Simulation summary

Within r²SCAN+rVV10, Sr-åkermanite (Sr2MgSi2O7) (P-421m) is found to have a r2SCAN phonon thermal conductivity in the a direction at 300 K from Boltzmann transport theory of 3.49 W m-1 K-1, a BTE-calculated b-direction phonon thermal conductivity κ_ph at 300 K in r2SCAN of 3.49 W m-1 K-1, a κ_L along c at 300 K (r2SCAN-BTE) of 2.55 W m-1 K-1, a Λ at κ_cum/κ_L = 0.5 (r2SCAN phonon BTE, 300 K) of 34.3 nm, a Tr(κ_L)/3 of the isotopically pure material at 300 K (BTE, r2SCAN functional) of 3.20 W m-1 K-1 and a Γ_4ph/Γ_total of heat-carrying phonons at 300 K (r2SCAN, BTE) of 9.0 %.
Within DFT-r2SCAN, double perovskite Ba₂ZnWO₆ is found to have a r2SCAN phonon thermal conductivity in the a direction at 300 K from Boltzmann transport theory of 4.53 W m-1 K-1, a BTE-calculated b-direction phonon thermal conductivity κ_ph at 300 K in r2SCAN of 4.53 W m-1 K-1, a κ_L along c at 300 K (r2SCAN-BTE) of 4.53 W m-1 K-1, a Λ at κ_cum/κ_L = 0.5 (r2SCAN phonon BTE, 300 K) of 10.7 nm, a Tr(κ_L)/3 of the isotopically pure material at 300 K (BTE, r2SCAN functional) of 4.56 W m-1 K-1 and a Γ_4ph/Γ_total of heat-carrying phonons at 300 K (r2SCAN, BTE) of 11.6 %.
Within DFT-r2SCAN, ZrCuSiAs-type LaZnAsO is found to have a r2SCAN phonon thermal conductivity in the a direction at 300 K from Boltzmann transport theory of 7.61 W m-1 K-1, a BTE-calculated b-direction phonon thermal conductivity κ_ph at 300 K in r2SCAN of 7.61 W m-1 K-1, a κ_L along c at 300 K (r2SCAN-BTE) of 3.17 W m-1 K-1, a Λ at κ_cum/κ_L = 0.5 (r2SCAN phonon BTE, 300 K) of 21.6 nm, a Tr(κ_L)/3 of the isotopically pure material at 300 K (BTE, r2SCAN functional) of 6.17 W m-1 K-1 and a Γ_4ph/Γ_total of heat-carrying phonons at 300 K (r2SCAN, BTE) of 7.1 %.
Within DFT-r2SCAN, triclinic Lu₄Zr₃O₁₂ (P1̄) is found to have a r2SCAN phonon thermal conductivity in the a direction at 300 K from Boltzmann transport theory of 4.68 W m-1 K-1, a BTE-calculated b-direction phonon thermal conductivity κ_ph at 300 K in r2SCAN of 5.43 W m-1 K-1, a κ_L along c at 300 K (r2SCAN-BTE) of 4.35 W m-1 K-1, a Λ at κ_cum/κ_L = 0.5 (r2SCAN phonon BTE, 300 K) of 53.6 nm, a Tr(κ_L)/3 of the isotopically pure material at 300 K (BTE, r2SCAN functional) of 4.92 W m-1 K-1 and a Γ_4ph/Γ_total of heat-carrying phonons at 300 K (r2SCAN, BTE) of 8.0 %.
tetragonal Cd₄BeSe₅ (I4̄) was studied in r²SCAN+rVV10, where its r2SCAN phonon thermal conductivity in the a direction at 300 K from Boltzmann transport theory equals 4.14 W m-1 K-1, its BTE-calculated b-direction phonon thermal conductivity κ_ph at 300 K in r2SCAN equals 4.14 W m-1 K-1, its κ_L along c at 300 K (r2SCAN-BTE) equals 3.33 W m-1 K-1, its Λ at κ_cum/κ_L = 0.5 (r2SCAN phonon BTE, 300 K) equals 166.2 nm, its Tr(κ_L)/3 of the isotopically pure material at 300 K (BTE, r2SCAN functional) equals 3.91 W m-1 K-1 and its Γ_4ph/Γ_total of heat-carrying phonons at 300 K (r2SCAN, BTE) equals 17.6 %.
monoclinic In₂Te₂S (Cc) was studied in r²SCAN+rVV10, where its r2SCAN phonon thermal conductivity in the a direction at 300 K from Boltzmann transport theory equals 2.55 W m-1 K-1, its BTE-calculated b-direction phonon thermal conductivity κ_ph at 300 K in r2SCAN equals 1.64 W m-1 K-1, its κ_L along c at 300 K (r2SCAN-BTE) equals 2.62 W m-1 K-1, its Λ at κ_cum/κ_L = 0.5 (r2SCAN phonon BTE, 300 K) equals 58.5 nm, its Tr(κ_L)/3 of the isotopically pure material at 300 K (BTE, r2SCAN functional) equals 2.21 W m-1 K-1 and its Γ_4ph/Γ_total of heat-carrying phonons at 300 K (r2SCAN, BTE) equals 14.8 %.
hexagonal MoTe₂ (P6₃/mmc) was studied in r²SCAN+rVV10, where its r2SCAN phonon thermal conductivity in the a direction at 300 K from Boltzmann transport theory equals 26.17 W m-1 K-1, its BTE-calculated b-direction phonon thermal conductivity κ_ph at 300 K in r2SCAN equals 26.17 W m-1 K-1, its κ_L along c at 300 K (r2SCAN-BTE) equals 2.42 W m-1 K-1, its Λ at κ_cum/κ_L = 0.5 (r2SCAN phonon BTE, 300 K) equals 99.4 nm, its Tr(κ_L)/3 of the isotopically pure material at 300 K (BTE, r2SCAN functional) equals 19.52 W m-1 K-1 and its Γ_4ph/Γ_total of heat-carrying phonons at 300 K (r2SCAN, BTE) equals 3.0 %. As measured, it has a thermal conductivity of 19 W/(m K) (single crystal, in the basal plane, 300 K, beam-offset TDTR) and a thermal conductivity of 2.5 W/(m K) (single crystal, along c, 300 K, TDTR).
β-GaS (P6₃/mmc) was studied in r²SCAN+rVV10, where its r2SCAN phonon thermal conductivity in the a direction at 300 K from Boltzmann transport theory equals 39.53 W m-1 K-1, its BTE-calculated b-direction phonon thermal conductivity κ_ph at 300 K in r2SCAN equals 39.53 W m-1 K-1, its κ_L along c at 300 K (r2SCAN-BTE) equals 2.22 W m-1 K-1, its Λ at κ_cum/κ_L = 0.5 (r2SCAN phonon BTE, 300 K) equals 140.2 nm, its Tr(κ_L)/3 of the isotopically pure material at 300 K (BTE, r2SCAN functional) equals 29.06 W m-1 K-1 and its Γ_4ph/Γ_total of heat-carrying phonons at 300 K (r2SCAN, BTE) equals 10.5 %. Experiment gives GaS (P63/mmc) a thermal conductivity of 10 W/(m K) (single crystal, in the basal plane, 295 K, steady-state heat flow).
tetragonal MgHgZn₂O₄ (I4̄2m) was studied in DFT-r2SCAN, where its r2SCAN phonon thermal conductivity in the a direction at 300 K from Boltzmann transport theory equals 4.85 W m-1 K-1, its BTE-calculated b-direction phonon thermal conductivity κ_ph at 300 K in r2SCAN equals 4.85 W m-1 K-1, its κ_L along c at 300 K (r2SCAN-BTE) equals 2.94 W m-1 K-1, its Λ at κ_cum/κ_L = 0.5 (r2SCAN phonon BTE, 300 K) equals 12.4 nm, its Tr(κ_L)/3 of the isotopically pure material at 300 K (BTE, r2SCAN functional) equals 4.35 W m-1 K-1 and its Γ_4ph/Γ_total of heat-carrying phonons at 300 K (r2SCAN, BTE) equals 25.0 %.
tetragonal CuAlSiSe₄ (I4̄) was studied in r²SCAN+rVV10, where its r2SCAN phonon thermal conductivity in the a direction at 300 K from Boltzmann transport theory equals 5.91 W m-1 K-1, its BTE-calculated b-direction phonon thermal conductivity κ_ph at 300 K in r2SCAN equals 5.91 W m-1 K-1, its κ_L along c at 300 K (r2SCAN-BTE) equals 8.07 W m-1 K-1, its Λ at κ_cum/κ_L = 0.5 (r2SCAN phonon BTE, 300 K) equals 112.6 nm, its Tr(κ_L)/3 of the isotopically pure material at 300 K (BTE, r2SCAN functional) equals 6.75 W m-1 K-1 and its Γ_4ph/Γ_total of heat-carrying phonons at 300 K (r2SCAN, BTE) equals 8.9 %.
rhombohedral ordered Mg₀.₈Zn₀.₂Se (R3m) was studied in DFT-r2SCAN, where its r2SCAN phonon thermal conductivity in the a direction at 300 K from Boltzmann transport theory equals 15.53 W m-1 K-1, its BTE-calculated b-direction phonon thermal conductivity κ_ph at 300 K in r2SCAN equals 15.53 W m-1 K-1, its κ_L along c at 300 K (r2SCAN-BTE) equals 11.01 W m-1 K-1, its Λ at κ_cum/κ_L = 0.5 (r2SCAN phonon BTE, 300 K) equals 72.2 nm, its Tr(κ_L)/3 of the isotopically pure material at 300 K (BTE, r2SCAN functional) equals 15.02 W m-1 K-1 and its Γ_4ph/Γ_total of heat-carrying phonons at 300 K (r2SCAN, BTE) equals 14.7 %.
Within DFT-r2SCAN, Cd3ZnS4 (P-43m) is found to have a r2SCAN phonon thermal conductivity in the a direction at 300 K from Boltzmann transport theory of 10.66 W m-1 K-1, a BTE-calculated b-direction phonon thermal conductivity κ_ph at 300 K in r2SCAN of 10.66 W m-1 K-1, a κ_L along c at 300 K (r2SCAN-BTE) of 10.66 W m-1 K-1, a Λ at κ_cum/κ_L = 0.5 (r2SCAN phonon BTE, 300 K) of 138.9 nm, a Tr(κ_L)/3 of the isotopically pure material at 300 K (BTE, r2SCAN functional) of 11.17 W m-1 K-1 and a Γ_4ph/Γ_total of heat-carrying phonons at 300 K (r2SCAN, BTE) of 27.7 %.
beta-GaSe (P63/mmc) was studied in r²SCAN+rVV10, where its r2SCAN phonon thermal conductivity in the a direction at 300 K from Boltzmann transport theory equals 26.56 W m-1 K-1, its BTE-calculated b-direction phonon thermal conductivity κ_ph at 300 K in r2SCAN equals 26.56 W m-1 K-1, its κ_L along c at 300 K (r2SCAN-BTE) equals 1.76 W m-1 K-1, its Λ at κ_cum/κ_L = 0.5 (r2SCAN phonon BTE, 300 K) equals 136.3 nm, its Tr(κ_L)/3 of the isotopically pure material at 300 K (BTE, r2SCAN functional) equals 19.26 W m-1 K-1 and its Γ_4ph/Γ_total of heat-carrying phonons at 300 K (r2SCAN, BTE) equals 9.7 %. Experimentally, GaSe (P-6m2) has a thermal conductivity of 2 W/(m K) (single crystal, along c, 300 K, read from curves of Guseinov & Rasulov 1966). Experimentally, GaSe (phase not stated) has a thermal conductivity of 9 W/(m K) (in the basal plane).
AgZn2GaSe4 (Cm) was studied in r²SCAN+rVV10, where its r2SCAN phonon thermal conductivity in the a direction at 300 K from Boltzmann transport theory equals 1.27 W m-1 K-1, its BTE-calculated b-direction phonon thermal conductivity κ_ph at 300 K in r2SCAN equals 1.74 W m-1 K-1, its κ_L along c at 300 K (r2SCAN-BTE) equals 1.20 W m-1 K-1, its Λ at κ_cum/κ_L = 0.5 (r2SCAN phonon BTE, 300 K) equals 7.8 nm, its Tr(κ_L)/3 of the isotopically pure material at 300 K (BTE, r2SCAN functional) equals 1.41 W m-1 K-1 and its Γ_4ph/Γ_total of heat-carrying phonons at 300 K (r2SCAN, BTE) equals 26.0 %.
CaTe (F-43m) was studied in r²SCAN+rVV10, where its r2SCAN phonon thermal conductivity in the a direction at 300 K from Boltzmann transport theory equals 2.71 W m-1 K-1, its BTE-calculated b-direction phonon thermal conductivity κ_ph at 300 K in r2SCAN equals 2.71 W m-1 K-1, its κ_L along c at 300 K (r2SCAN-BTE) equals 2.71 W m-1 K-1, its Λ at κ_cum/κ_L = 0.5 (r2SCAN phonon BTE, 300 K) equals 16.7 nm, its Tr(κ_L)/3 of the isotopically pure material at 300 K (BTE, r2SCAN functional) equals 2.74 W m-1 K-1 and its Γ_4ph/Γ_total of heat-carrying phonons at 300 K (r2SCAN, BTE) equals 20.2 %.
monoclinic Mg₂Sn₂AsP₃ (C2) was studied in r²SCAN+rVV10, where its r2SCAN phonon thermal conductivity in the a direction at 300 K from Boltzmann transport theory equals 15.72 W m-1 K-1, its BTE-calculated b-direction phonon thermal conductivity κ_ph at 300 K in r2SCAN equals 12.76 W m-1 K-1, its κ_L along c at 300 K (r2SCAN-BTE) equals 13.90 W m-1 K-1, its Λ at κ_cum/κ_L = 0.5 (r2SCAN phonon BTE, 300 K) equals 214.9 nm, its Tr(κ_L)/3 of the isotopically pure material at 300 K (BTE, r2SCAN functional) equals 14.78 W m-1 K-1 and its Γ_4ph/Γ_total of heat-carrying phonons at 300 K (r2SCAN, BTE) equals 8.0 %.
Ca3Al2N4 (C2/c) was studied in DFT-r2SCAN, where its r2SCAN phonon thermal conductivity in the a direction at 300 K from Boltzmann transport theory equals 5.45 W m-1 K-1, its BTE-calculated b-direction phonon thermal conductivity κ_ph at 300 K in r2SCAN equals 5.50 W m-1 K-1, its κ_L along c at 300 K (r2SCAN-BTE) equals 6.41 W m-1 K-1, its Λ at κ_cum/κ_L = 0.5 (r2SCAN phonon BTE, 300 K) equals 43.6 nm, its Tr(κ_L)/3 of the isotopically pure material at 300 K (BTE, r2SCAN functional) equals 5.84 W m-1 K-1 and its Γ_4ph/Γ_total of heat-carrying phonons at 300 K (r2SCAN, BTE) equals 8.5 %.
hexagonal TlScS₂ (P6₃/mmc) was studied in DFT-r2SCAN, where its r2SCAN phonon thermal conductivity in the a direction at 300 K from Boltzmann transport theory equals 2.91 W m-1 K-1, its BTE-calculated b-direction phonon thermal conductivity κ_ph at 300 K in r2SCAN equals 2.91 W m-1 K-1, its κ_L along c at 300 K (r2SCAN-BTE) equals 1.09 W m-1 K-1, its Λ at κ_cum/κ_L = 0.5 (r2SCAN phonon BTE, 300 K) equals 5.2 nm, its Tr(κ_L)/3 of the isotopically pure material at 300 K (BTE, r2SCAN functional) equals 2.31 W m-1 K-1 and its Γ_4ph/Γ_total of heat-carrying phonons at 300 K (r2SCAN, BTE) equals 23.6 %.
YAG (Y₃Al₅O₁₂) (Ia3̄d) was studied in DFT-r2SCAN, where its r2SCAN phonon thermal conductivity in the a direction at 300 K from Boltzmann transport theory equals 9.63 W m-1 K-1, its BTE-calculated b-direction phonon thermal conductivity κ_ph at 300 K in r2SCAN equals 9.63 W m-1 K-1, its κ_L along c at 300 K (r2SCAN-BTE) equals 9.63 W m-1 K-1, its Λ at κ_cum/κ_L = 0.5 (r2SCAN phonon BTE, 300 K) equals 177.6 nm, its Tr(κ_L)/3 of the isotopically pure material at 300 K (BTE, r2SCAN functional) equals 9.69 W m-1 K-1 and its Γ_4ph/Γ_total of heat-carrying phonons at 300 K (r2SCAN, BTE) equals 1.9 %. Experiment gives it a thermal conductivity of 11 W/(m K) (single crystal) and a thermal conductivity of 0.13 W/(cm K) (garnet, single crystal).
tetragonal RbCaAs (P4/nmm) was studied in r²SCAN+rVV10, where its r2SCAN phonon thermal conductivity in the a direction at 300 K from Boltzmann transport theory equals 2.23 W m-1 K-1, its BTE-calculated b-direction phonon thermal conductivity κ_ph at 300 K in r2SCAN equals 2.23 W m-1 K-1, its κ_L along c at 300 K (r2SCAN-BTE) equals 1.04 W m-1 K-1, its Λ at κ_cum/κ_L = 0.5 (r2SCAN phonon BTE, 300 K) equals 5.5 nm, its Tr(κ_L)/3 of the isotopically pure material at 300 K (BTE, r2SCAN functional) equals 1.86 W m-1 K-1 and its Γ_4ph/Γ_total of heat-carrying phonons at 300 K (r2SCAN, BTE) equals 16.1 %.
hexagonal CaAs (P6̄2m) was studied in r²SCAN+rVV10, where its r2SCAN phonon thermal conductivity in the a direction at 300 K from Boltzmann transport theory equals 5.70 W m-1 K-1, its BTE-calculated b-direction phonon thermal conductivity κ_ph at 300 K in r2SCAN equals 5.70 W m-1 K-1, its κ_L along c at 300 K (r2SCAN-BTE) equals 5.42 W m-1 K-1, its Λ at κ_cum/κ_L = 0.5 (r2SCAN phonon BTE, 300 K) equals 41.4 nm, its Tr(κ_L)/3 of the isotopically pure material at 300 K (BTE, r2SCAN functional) equals 5.64 W m-1 K-1 and its Γ_4ph/Γ_total of heat-carrying phonons at 300 K (r2SCAN, BTE) equals 5.2 %.
hexagonal CaCuAs (P6₃/mmc) was studied in DFT-r2SCAN, where its r2SCAN phonon thermal conductivity in the a direction at 300 K from Boltzmann transport theory equals 6.53 W m-1 K-1, its BTE-calculated b-direction phonon thermal conductivity κ_ph at 300 K in r2SCAN equals 6.53 W m-1 K-1, its κ_L along c at 300 K (r2SCAN-BTE) equals 3.45 W m-1 K-1, its Λ at κ_cum/κ_L = 0.5 (r2SCAN phonon BTE, 300 K) equals 24.3 nm, its Tr(κ_L)/3 of the isotopically pure material at 300 K (BTE, r2SCAN functional) equals 5.58 W m-1 K-1 and its Γ_4ph/Γ_total of heat-carrying phonons at 300 K (r2SCAN, BTE) equals 8.5 %.
Within DFT-r2SCAN, orthorhombic K₂MgS₂ (Ibam) is found to have a r2SCAN phonon thermal conductivity in the a direction at 300 K from Boltzmann transport theory of 1.46 W m-1 K-1, a BTE-calculated b-direction phonon thermal conductivity κ_ph at 300 K in r2SCAN of 1.16 W m-1 K-1, a κ_L along c at 300 K (r2SCAN-BTE) of 2.29 W m-1 K-1, a Λ at κ_cum/κ_L = 0.5 (r2SCAN phonon BTE, 300 K) of 8.2 nm, a Tr(κ_L)/3 of the isotopically pure material at 300 K (BTE, r2SCAN functional) of 1.65 W m-1 K-1 and a Γ_4ph/Γ_total of heat-carrying phonons at 300 K (r2SCAN, BTE) of 13.0 %.
monoclinic La₂O(CN₂)₂ (C2/c) was studied in DFT-r2SCAN, where its r2SCAN phonon thermal conductivity in the a direction at 300 K from Boltzmann transport theory equals 3.38 W m-1 K-1, its BTE-calculated b-direction phonon thermal conductivity κ_ph at 300 K in r2SCAN equals 3.47 W m-1 K-1, its κ_L along c at 300 K (r2SCAN-BTE) equals 3.74 W m-1 K-1, its Λ at κ_cum/κ_L = 0.5 (r2SCAN phonon BTE, 300 K) equals 31.9 nm, its Tr(κ_L)/3 of the isotopically pure material at 300 K (BTE, r2SCAN functional) equals 3.53 W m-1 K-1 and its Γ_4ph/Γ_total of heat-carrying phonons at 300 K (r2SCAN, BTE) equals 8.2 %.
Within DFT-r2SCAN, cubic ordered ZnSe₀.₂₅S₀.₇₅ (P4̄3m) is found to have a r2SCAN phonon thermal conductivity in the a direction at 300 K from Boltzmann transport theory of 21.05 W m-1 K-1, a BTE-calculated b-direction phonon thermal conductivity κ_ph at 300 K in r2SCAN of 21.05 W m-1 K-1, a κ_L along c at 300 K (r2SCAN-BTE) of 21.05 W m-1 K-1, a Λ at κ_cum/κ_L = 0.5 (r2SCAN phonon BTE, 300 K) of 323.2 nm, a Tr(κ_L)/3 of the isotopically pure material at 300 K (BTE, r2SCAN functional) of 22.33 W m-1 K-1 and a Γ_4ph/Γ_total of heat-carrying phonons at 300 K (r2SCAN, BTE) of 15.0 %.
Within DFT-r2SCAN, orthorhombic GaO (Imm2) is found to have a r2SCAN phonon thermal conductivity in the a direction at 300 K from Boltzmann transport theory of 43.22 W m-1 K-1, a BTE-calculated b-direction phonon thermal conductivity κ_ph at 300 K in r2SCAN of 22.82 W m-1 K-1, a κ_L along c at 300 K (r2SCAN-BTE) of 32.14 W m-1 K-1, a Λ at κ_cum/κ_L = 0.5 (r2SCAN phonon BTE, 300 K) of 75.7 nm, a Tr(κ_L)/3 of the isotopically pure material at 300 K (BTE, r2SCAN functional) of 33.33 W m-1 K-1 and a Γ_4ph/Γ_total of heat-carrying phonons at 300 K (r2SCAN, BTE) of 9.3 %.
Within DFT-r2SCAN, ferroelectric LiTaO₃ (R3c) is found to have a r2SCAN phonon thermal conductivity in the a direction at 300 K from Boltzmann transport theory of 5.95 W m-1 K-1, a BTE-calculated b-direction phonon thermal conductivity κ_ph at 300 K in r2SCAN of 5.95 W m-1 K-1, a κ_L along c at 300 K (r2SCAN-BTE) of 8.29 W m-1 K-1, a Λ at κ_cum/κ_L = 0.5 (r2SCAN phonon BTE, 300 K) of 20.1 nm, a Tr(κ_L)/3 of the isotopically pure material at 300 K (BTE, r2SCAN functional) of 6.75 W m-1 K-1 and a Γ_4ph/Γ_total of heat-carrying phonons at 300 K (r2SCAN, BTE) of 7.0 %. As measured, it has a thermal conductivity of 4.2 W/(m K) (single crystal) and a thermal conductivity of 4.4 W/(m K) (298 K).
Within DFT-r2SCAN, tetragonal Hg₂SnSiP₄ (I4̄) is found to have a r2SCAN phonon thermal conductivity in the a direction at 300 K from Boltzmann transport theory of 2.12 W m-1 K-1, a BTE-calculated b-direction phonon thermal conductivity κ_ph at 300 K in r2SCAN of 2.12 W m-1 K-1, a κ_L along c at 300 K (r2SCAN-BTE) of 1.74 W m-1 K-1, a Λ at κ_cum/κ_L = 0.5 (r2SCAN phonon BTE, 300 K) of 93.9 nm, a Tr(κ_L)/3 of the isotopically pure material at 300 K (BTE, r2SCAN functional) of 2.01 W m-1 K-1 and a Γ_4ph/Γ_total of heat-carrying phonons at 300 K (r2SCAN, BTE) of 26.4 %.
mullite-type YMn₂O₅ was studied in DFT-r2SCAN (remark: without scattering by spins), where its r2SCAN phonon thermal conductivity in the a direction at 300 K from Boltzmann transport theory equals 8.56 W m-1 K-1, its BTE-calculated b-direction phonon thermal conductivity κ_ph at 300 K in r2SCAN equals 11.99 W m-1 K-1, its κ_L along c at 300 K (r2SCAN-BTE) equals 14.66 W m-1 K-1, its Tr(κ_L)/3 of the isotopically pure material at 300 K (BTE, r2SCAN functional) equals 11.77 W m-1 K-1 and its maximum directional lattice thermal conductivity at 300 K from the Boltzmann transport equation with r2SCAN equals 14.66 W m-1 K-1.
MgRh2S4 (Fd-3m) was studied in DFT-r2SCAN, where its r2SCAN phonon thermal conductivity in the a direction at 300 K from Boltzmann transport theory equals 24.26 W m-1 K-1, its BTE-calculated b-direction phonon thermal conductivity κ_ph at 300 K in r2SCAN equals 24.26 W m-1 K-1, its κ_L along c at 300 K (r2SCAN-BTE) equals 24.26 W m-1 K-1, its Λ at κ_cum/κ_L = 0.5 (r2SCAN phonon BTE, 300 K) equals 171.5 nm, its Tr(κ_L)/3 of the isotopically pure material at 300 K (BTE, r2SCAN functional) equals 24.52 W m-1 K-1 and its Γ_4ph/Γ_total of heat-carrying phonons at 300 K (r2SCAN, BTE) equals 3.0 %.
Within r²SCAN+rVV10, trigonal ordered Mg₀.₈Cd₀.₂Te (P3m1) is found to have a r2SCAN phonon thermal conductivity in the a direction at 300 K from Boltzmann transport theory of 6.63 W m-1 K-1, a BTE-calculated b-direction phonon thermal conductivity κ_ph at 300 K in r2SCAN of 6.63 W m-1 K-1, a κ_L along c at 300 K (r2SCAN-BTE) of 3.95 W m-1 K-1, a Λ at κ_cum/κ_L = 0.5 (r2SCAN phonon BTE, 300 K) of 74.5 nm, a Tr(κ_L)/3 of the isotopically pure material at 300 K (BTE, r2SCAN functional) of 5.94 W m-1 K-1 and a Γ_4ph/Γ_total of heat-carrying phonons at 300 K (r2SCAN, BTE) of 20.2 %.
zircon-type ScAsO₄ was studied in DFT-r2SCAN, where its r2SCAN phonon thermal conductivity in the a direction at 300 K from Boltzmann transport theory equals 9.48 W m-1 K-1, its BTE-calculated b-direction phonon thermal conductivity κ_ph at 300 K in r2SCAN equals 9.48 W m-1 K-1, its κ_L along c at 300 K (r2SCAN-BTE) equals 11.77 W m-1 K-1, its Λ at κ_cum/κ_L = 0.5 (r2SCAN phonon BTE, 300 K) equals 26.6 nm, its Tr(κ_L)/3 of the isotopically pure material at 300 K (BTE, r2SCAN functional) equals 10.26 W m-1 K-1 and its Γ_4ph/Γ_total of heat-carrying phonons at 300 K (r2SCAN, BTE) equals 6.8 %.